Calculated properties

Within r2SCAN+rVV10, rhodium vanadate (RhVO4) (space group I41md) is found to have a formation energy from the elements of -1.9 eV per atom.
Within r2SCAN+rVV10, LaAuS (space group Pnma) is found to have an average volume per atom of 25 Å³/atom.
Within r2SCAN+rVV10, AgBI4 (space group P-42c) is found to have a formation energy from the elements of -0.1 eV per atom.
Bi2RbF7 (space group R-3m) was studied in DFT (r2SCAN), where its total magnetic moment per atom equals 0.0 μB/atom.
PrThSbSe (space group R3m) was studied in r2SCAN+rVV10, where its formation energy from the elements equals -1.6 eV per atom.
Within DFT (r2SCAN), C14 Laves phase Fe2Ti (space group P63/mmc) is found to have a G-modulus of 87 GPa and a Young's modulus of 218 GPa.
Within DFT (r2SCAN), MoWNaO6 (space group P4mm) is found to have a calculated band gap of 0.0 eV.
Within DFT-PBE, CuHf4Si4 (space group C2/m) is found to have an average volume per atom of 17 Å³/atom. Experimentally, it has a volume of 16.43 Å³/atom (296 K, diffraction).
Within DFT (LDA), Fe2ScSi2 (space group I4/mmm) (compare: elements) is found to have a LDA equilibrium volume of 13.17 Å³/atom, an energy of formation ΔEf (DFT-LDA) of -0.695 eV per atom and a maximum atomic moment m_max within the LDA of 0.00 μB. In the lab, Fe2ScSi2 (Pbcm) shows a volume of 13.44 Å³/atom (diffraction).
CrCO3 (space group C2/c) was studied in r2SCAN+U, where its maximum on-site magnetic moment equals 3.15 μB, its saturation magnetic polarisation Js equals 0.00 T and its ferromagnetic stabilization energy relative to the lowest competing magnetic order equals -9 meV per magnetic atom.
S vacancy in PtSiS (space group P21) was studied in r2SCAN, against HSE06's band edges, where its donor depth below Ec equals 0.85 eV and its depth of the deepest CTL from the closest band edge equals 0.68 eV.
VClF2 (space group I41/amd) was studied in DFT (r2SCAN), where its formation energy from the elements equals -2.7 eV per atom.
Within DFT (r2SCAN), Fe2Rb6Ge5As7 (space group Cm) is found to have a maximum on-site magnetic moment of 3.07 μB and a ferromagnetic stabilization energy relative to the lowest competing magnetic order of -216 meV per magnetic atom.
Ir7Sc4Si6 (space group Im-3m) was studied in DFT (r2SCAN), where its D_calc equals 10.89 g/cm^3, its E_hull (compound itself excluded from the hull) equals -30 meV atom⁻¹, its atomisation energy per atom equals 6.66 eV per atom and its total DOS at the Fermi energy equals 0.37 per eV per atom.
Within DFT (r2SCAN), UCsOCl4 (space group P4/mcc) is found to have a bulk modulus B of 18 GPa.
Within DFT (r2SCAN), SnCdCs2 (space group Cmcm) is found to have a formation energy from the elements of -0.3 eV per atom.